Simulation summary

BaIr2Ru [R3m], on the lattice of BaIr2Ni; MVS; density of states within about 0.2 eV of the Fermi energy: 1.169 states/eV per atom; mean Fermi velocity ⟨v<sub>F</sub>⟩: 2.567 10⁵ m/s
C<sub>6</sub>CrMoSi<sub>4</sub> [No. 156]; LAK (remark: doubtful: it includes the strain energy of another functional's geometry); ΔE<sub>f</sub>: 0.07 eV atom⁻¹
LiO<sub>3</sub>Ta [No. 65]; SevenNet-l3i5 (machine-learned potential); ΔE<sub>f</sub>: -2.54 eV atom⁻¹ [expt.: LiO3Ta (rhombohedral, R3c): formation enthalpy = -1416 kJ/mol (powder, 298 K, oxide melt solution calorimetry with thermochemical cycle)]
rhombohedral Mo1 Nb1 P3 Zr1 [R3, no. 146], on the lattice of TaNbMoP3; PET-MAD-S 1.6 (machine-learned potential); wavenumber of the lowest-lying optical phonon at the Brillouin zone centre (negative if imaginary): 182.6 cm^-1
Ba<sub>2</sub>O<sub>4</sub>Ta [No. 139]; PBEsol (remark: without LO-TO splitting); highest-frequency Γ mode without LO–TO splitting: 558 cm^-1
Ta<sub>2</sub>W<sub>3</sub>Zr [No. 123]; SevenNet-0 (machine-learned potential); ΔE<sub>f</sub>: -0.05 eV atom⁻¹
Fe<sub>3</sub>Ge<sub>3</sub>Hf<sub>2</sub>Ru<sub>3</sub>Ti [No. 44]; AM05 (remark: doubtful: it includes the strain energy of another functional's geometry); ΔE<sub>f</sub>: -0.56 eV atom⁻¹
Br<sub>6</sub>PbSnTl<sub>2</sub> [No. 146]; BLYP; ΔE<sub>f</sub>: -1.09 eV atom⁻¹
GeSe<sub>2</sub> [No. 186]; LDA (remark: doubtful: it relaxed to a cell whose proportions differ from the given one's by over 8%); density of states within about 0.2 eV of the Fermi energy: 0.277 states/eV per atom
AsGaN<sub>2</sub>Sb<sub>2</sub> [No. 156]; PET-OMat-S (machine-learned potential); shear modulus (VRH average): 16.01 GPa; VRH-averaged elastic modulus E: 44.44 GPa; second-order elastic constant C<sub>11</sub>: 107.2 GPa; second-order elastic constant C<sub>12</sub>: 95.44 GPa; second-order elastic constant C<sub>13</sub>: 32.53 GPa; second-order elastic constant C<sub>33</sub>: 86.86 GPa
Al<sub>2</sub>CO [No. 166]; vdW-DF; average electron effective mass: 0.28 mₑ
Ru<sub>2</sub>SnZr [No. 225], +1% (001) biaxial strain; MS-PBEl; density of states within about 0.2 eV of the Fermi energy: 0.057 states/eV per atom; strain energy per atom: 3.771 meV per atom; mean in-plane normal stress in the tension-positive convention: 3.853 GPa
NiPtSrZn<sub>2</sub> [No. 63]; AM05; atomic volume: 18.2 Å³/atom
HfOTi [No. 156]; PBEsol+DMFT; largest long-lived d-shell local moment in the paramagnetic state: 0.091 Bohr magnetons; instantaneous d-shell moment (maximum over sites): 1.535 Bohr magnetons; mass enhancement m*/m: 1.137
Ru<sub>3</sub>Ti<sub>2</sub> [No. 139]; PET-OMat-S (machine-learned potential); wavenumber of the lowest-lying optical phonon at the Brillouin zone centre (negative if imaginary): 47.51 cm^-1
t-O<sub>2</sub>Zr, at a pressure of 15 GPa; HSE06; computed lowest direct bandgap: 5.907 eV [expt.: O2Zr (tetragonal, P42/nmc): smallest direct gap = 5.87 eV (film, nanostructure, 5 nm layers in Al2O3 nanolaminate, Al2O3 absorption subtracted, optical transmission and reflection)]